First-principles data

| compound | space group | case | functional | result | observed |
|---|---|---|---|---|---|
| GdRhAl | Pnma, no. 62 | - | DFT (PBE) | volume per atom 19.6 Å³/atom | - |
| K3Zn2MnF9 | P4/mmm, no. 123 | - | r2SCAN+U | calculated electronic band gap 3.17 eV | - |
| Be2SiO4 | Cmmm | - | HSE06 hybrid DFT | calculated minimum direct band gap 9.52 eV | Be2SiO4 (R-3): band gap 8.5 eV (single crystal, 300 K, estimate from VUV reflection and luminescence excitation spectra) |
| WB6 | C222_1, no. 20 | - | DFT (PBE) | enthalpy of formation -0.08 eV/atom | - |
| K2SnP2 | Ibam, no. 72 | - | DFT (PBE) | net spin moment 0.00 μB per atom | - |
| BiCuOTe | P4/nmm, no. 129 | compare: mixture | PBEsol against the same mixture | ΔE vs. competing-phase mixture (PBEsol) 27 meV per atom | - |
| Tl2HgSnTe4 | I-42m, no. 121 | - | PBEsol, Reuss's bound at 300 K | bulk modulus in the Reuss approximation at 300 K calculated with the PBEsol functional 22.5 GPa | - |
| Li2InAlS4 | Pc | - | r2SCAN meta-GGA | enthalpy of formation -1.31 eV/atom | - |
| Cd(OH)2 | Pmn2_1, no. 31 | - | r2SCAN meta-GGA | crystallographic density Dx 4.95 g/cm3; E_hull (compound itself excluded from the hull) 23 meV per atom; atomisation energy per atom 3.42 eV/atom | Cd(OH)2 (P-3m1): density 4.79 g/cm³ (given as specific gravity) |
| Mn2Cu3Al | P6_3/mmc, no. 194 | - | r2SCAN meta-GGA | volume per atom 13.2 Å³/atom | - |
| LiFeAs2O7 | P2_1, no. 4 | - | r2SCAN+U | net spin moment 0.00 μB per atom | - |
| HfMn6GaGe5 | P6mm, no. 183 | - | r2SCAN meta-GGA | crystallographic density Dx 8.51 g/cm3; E_hull (compound itself excluded from the hull) 30 meV per atom; atomisation energy per atom 3.94 eV/atom; Fermi-level density of states 0.31 per eV per atom | - |
| KOH·2H2O | P4mm, no. 99 | - | r2SCAN+rVV10 | crystallographic density Dx 1.96 g/cm3; E_hull (compound itself excluded from the hull) -5 meV per atom; atomisation energy per atom 3.61 eV/atom | - |
| ReBe2 | Fd-3m, no. 227 | - | DFT (PBE) | G 167 GPa; Young's modulus 408 GPa | - |
| CuMn2InTe4 | I-42m, no. 121 | double counting: following, kelvin: 600 | PBEsol+DMFT at 600 K | proportion of states on the magnetic ions at the poorer edge of the DMFT band gap, defined as 0 if the gap is absent or set by a broad band 9 % | - |
| LiIrB | P6_3/mmc, no. 194 | - | r2SCAN meta-GGA | crystallographic density Dx 8.42 g/cm3; E_hull (compound itself excluded from the hull) 329 meV per atom; atomisation energy per atom 5.21 eV/atom; Fermi-level density of states 0.18 per eV per atom | - |